compound, symmetry, case, functional, remark, computed E_g (direct) [eV], experimental value
(100)-oriented GeSiO4 surface, "Pmn21, orthorhombic", thickness t = 7.0 Å, HSE06@PBE, -, 2.830, -
GeSb2Se4, "R3m, rhombohedral", "atomically thin sheet, 1 monolayer", LDA, doubtful: the gap is so narrow that the bands may be crossed or inverted, 0.398, -
4H-SiC, "P63mc, hexagonal", -, AM05, -, 3.237, "SiC (3C, F-43m): smallest direct gap = 6.0 eV (298 K)"
(010)-oriented Cd5SeTe4 surface, "R3m, rhombohedral", thickness t = 6.9 Å, PBEsol, -, 1.419, "bulk Cd5SeTe4 (alloy, F-43m): band gap = 1.43 eV (photoluminescence)"